Calculated properties

formula & symmetry & case & theory & remark & result & expt. \\
\hline
Ti$_6$CN$_5$ & No. 12 & - & PBE & - & length of lattice vector a 9.537 Å; cell length b 4.258 Å; unit-cell edge length c 6.034 Å; crystal density 5.276 g/cm³; ⟨d$_{NN}$⟩ 2.119 Å; angle β between the conventional lattice vectors a and c 108.4 ° & - \\
YMn6Si4Ge2 & P6/mmm & - & r2SCAN & doubtful: it includes the strain energy of another functional's geometry & ΔE$_f$ -0.35 eV per atom & - \\
ordered Sn$_{0.25}$Ge$_{0.75}$Te & No. 8 & neutral Ge$_\text{i}$ defect, 24-atom cell & PBEsol & - & max. displacement of host atoms 0.496 Å & - \\
ordered InSe$_{0.75}$S$_{0.25}$ & No. 156 & Bi$_\text{Se}$ defect (site 1 of 3), 1 in 12 & r2SCAN+D3(BJ) & - & net spin magnetisation per cell 0.981 μB; maximum atom-resolved spin moment 0.247 μB & - \\
In$_2$Cu$_2$STe$_2$Se & No. 1 & - & r2SCAN & doubtful: it includes the strain energy of another functional's geometry & mixing energy relative to Cu$_2$In$_2$SSe$_3$ and Cu$_2$In$_2$STe$_3$ in the C2 structure 3.096 meV per atom & - \\
Zn$_2$Li$_2$AsP & No. 115 & - & LAK & doubtful: it includes the strain energy of another functional's geometry & mixing energy relative to LiZnP and LiZnAs in the F-43m structure 3.578 meV per atom & - \\
LaCsS$_2$ & No. 166 & Cl$_\text{S}$ defect, 1 in 14 & PBE & - & length of lattice vector a 4.346 Å; unit-cell edge length c 24.20 Å; mean distance between the dopant and its 3 nearest neighbours 3.114 Å; relative change in volume per atom -0.284 % & - \\
MoTaS$_4$ & No. 187 & vanadium incorporated on the Mo sublattice, under -1.2% of biaxial strain in the (0001) plane, 1 in 4 & PBE & doubtful & D(E) averaged from about 0.4 eV below to about 0.4 eV above E$_F$ 0.452 states/eV per atom & - \\
Cd$_3$ZnLi$_4$As$_4$ & No. 215 & - & PBE & - & crystal density 4.992 g/cm³; ⟨d$_{NN}$⟩ 2.669 Å; length of lattice vector a 6.239 Å; Cd–neighbour distance averaged over the 4 closest atoms 2.736 Å; Zn–neighbour distance averaged over the 4 closest atoms 2.602 Å & - \\
CuSrO$_2$ & No. 63 & - & MACE-MPA-0 (machine-learned potential) & - & mean atomic volume 14.7 Å³/atom & - \\
ordered Ge$_{0.75}$Si$_{0.25}$ & No. 156 & As$_\text{Si}$ defect (site 2 of 2), 1 in 8 & PBEsol & - & energy of substitution 0.27 eV & - \\
wurtzite GaAs & P63mc & - & LDA & - & mean atomic volume 22.3 Å³/atom & GaAs (F-43m): volume = 22.59 Å³/atom (diffraction) \\
PdPtSe$_4$(001) surface & No. 14 & 11.8 Å film & PBE & doubtful: it includes the strain energy of another functional's geometry & E$_{surf}$ 0.52 J m-2 & - \\
perovskite MgKF$_3$ & - & Bi$_\text{Mg}$ defect, 25% Bi & PBE & - & net spin magnetisation per cell 1 μB; maximum atom-resolved spin moment 0.291 μB & - \\
ZrHfN & No. 31 & - & LDA & - & D(E) averaged from about 0.2 eV below to about 0.2 eV above E$_F$ 0.475 states/eV per atom & - \\
AlGaInP$_3$ & No. 44 & - & HSE06@PBE & - & calculated direct gap E$_g$,dir 2.277 eV & - \\
β-HgS & No. 216 & Te$_\text{S}$ defect, 1 in 16 & LAK & doubtful: it includes the strain energy of another functional's geometry & energy of substitution 0.28 eV & - \\
WSSe & No. 164 & 2D sheet, 2 layers & LDA & - & ionisation energy 4.71 eV & - \\
SnGe$_5$(010) surface & No. 44 & 18.5 Å film, hydrogen-capped & PBEsol & - & E$_{surf}$ with the bulk solid and H$_2$ molecules as reference states 0.385 J m-2 & - \\
Al$_{16}$Ir$_7$Ti$_6$ & No. 225 & - & PBE & doubtful & D(E) averaged from about 0.4 eV below to about 0.4 eV above E$_F$ 0.469 states/eV per atom & - \\
Sn2GeSeTe2 & P3m1 & - & PBE & - & bulk modulus B$_0$ 31 GPa & - \\
NbS$_2$ & No. 194 & neutral S$_\text{i}$ defect, 24-atom cell & optB88-vdW & doubtful & D(E) averaged from about 0.4 eV below to about 0.4 eV above E$_F$ 0.443 states/eV per atom & - \\
CuCoHf$_2$Ge$_2$ & No. 160 & - & HSE06 & - & calculated direct gap E$_g$,dir 1.542 eV & - \\
WC-type MoN(11-20) surface & No. 187 & 7.1 Å film & PBEsol & - & vacuum work function 4.39 eV & MoN (phase not stated): work function = 5.33 eV (capacitor top electrode material) \\